DFT results

Q: What does PBE give for Zr2Co2In (P4/mbm, no. 127)?
A: The density is 8.064 g cm⁻³, the mean NN distance is 2.673 Å, the lattice parameter a is 7.231 Å, the cell length c is 3.270 Å and the average nearest-neighbor distance at the 9-coordinate Co site is 2.713 Å.
Experiment gives it a = 7.205, c = 3.316 Å (powder, X-ray diffraction).

Q: What does PBE give for HgCuSTe (R3m, no. 160)?
A: The density is 6.838 g cm⁻³, the mean NN distance is 2.457 Å, the lattice parameter a is 4.061 Å, the cell length c is 43.23 Å and the average nearest-neighbor distance at the 4-coordinate Cu site is 2.470 Å.

Task: estimate the PBE result for TaMo3As4 (P-6m2, no. 187).
Answer: density 9.565 g cm⁻³ and mean NN distance 2.575 Å

Task: estimate the PBE result for cubic perovskite PbSnO3 (remark: doubtful).
Answer: density 8.838 g cm⁻³, mean NN distance 2.234 Å and average nearest-neighbor distance at the 6-coordinate Sn site 2.063 Å
Experiment gives PbSnO3 (phase not stated) a density of 8.1 g/cm³.

Task: estimate the PBEsol result for Te (Pmma).
Answer: density 6.788 g cm⁻³, mean NN distance 3.101 Å, lattice parameter a 9.322 Å, lattice parameter b 3.123 Å, cell length c 4.289 Å and shortest Te–X distance (X any atom) 3.101 Å
As measured, Te (P3121) has a density of 6.1 g/cm³.

Q: What does LDA give for Al2CS (R3m, no. 160)?
A: The density is 2.711 g cm⁻³.

Q: What does r²SCAN+D3(BJ) give for Hf4ZrS2Se8 (P3m1, no. 156)?
A: The density is 6.733 g cm⁻³, the mean NN distance is 2.646 Å, the lattice parameter a is 3.733 Å, the cell length c is 30.68 Å and the average nearest-neighbor distance at the 6-coordinate Zr site is 2.678 Å.

Task: estimate the PBEsol result for YAl5N6 (P3m1, no. 156).
Answer: density 3.697 g cm⁻³, mean NN distance 1.920 Å, lattice parameter a 3.199 Å, cell length c 15.60 Å and average nearest-neighbor distance at the 4-coordinate Y site 2.161 Å

Q: What does r²SCAN give for SrLaAuSi3 (Amm2, no. 38)?
A: The density is 6.092 g cm⁻³, the mean NN distance is 2.677 Å, the lattice parameter a is 4.264 Å, the lattice parameter b is 9.021 Å, the cell length c is 14.39 Å and the average nearest-neighbor distance at the 12-coordinate Sr site is 3.325 Å.

Q: What does PBE give for Ba2ZrSnO6 (Fm-3m) (+2% biaxial strain in the (001) plane)?
A: The density is 6.289 g cm⁻³, the mean NN distance is 2.286 Å, the shortest Zr–X distance (X in the first shell) is 2.087 Å, the maximum first-shell Zr–neighbour separation r_max is 2.145 Å and the relative change in the (001) interplanar spacing is -1.169 %.

Q: What does r²SCAN give for TaN (P6_3/mmc, no. 194)?
A: The density is 14.99 g cm⁻³, the mean NN distance is 2.235 Å, the lattice parameter a is 2.906 Å, the cell length c is 5.902 Å and the average nearest-neighbor distance at the 6-coordinate Ta site is 2.235 Å.
Measurements on it find a = 3.048, c = 4.918 Å (diffraction). Measurements on TaN (ε, hexagonal, P-62m) find a density of 14.3 g/cm³.

Task: estimate the PBE+D3(BJ) result for MoO3 (Ama2, no. 40).
Answer: density 3.877 g cm⁻³, mean NN distance 1.744 Å, lattice parameter b 9.280 Å and average nearest-neighbor distance at the 4-coordinate Mo site 1.790 Å
As measured, MoO3 (Pnma) has a density of 4.7 g/cm³ (given as relative density).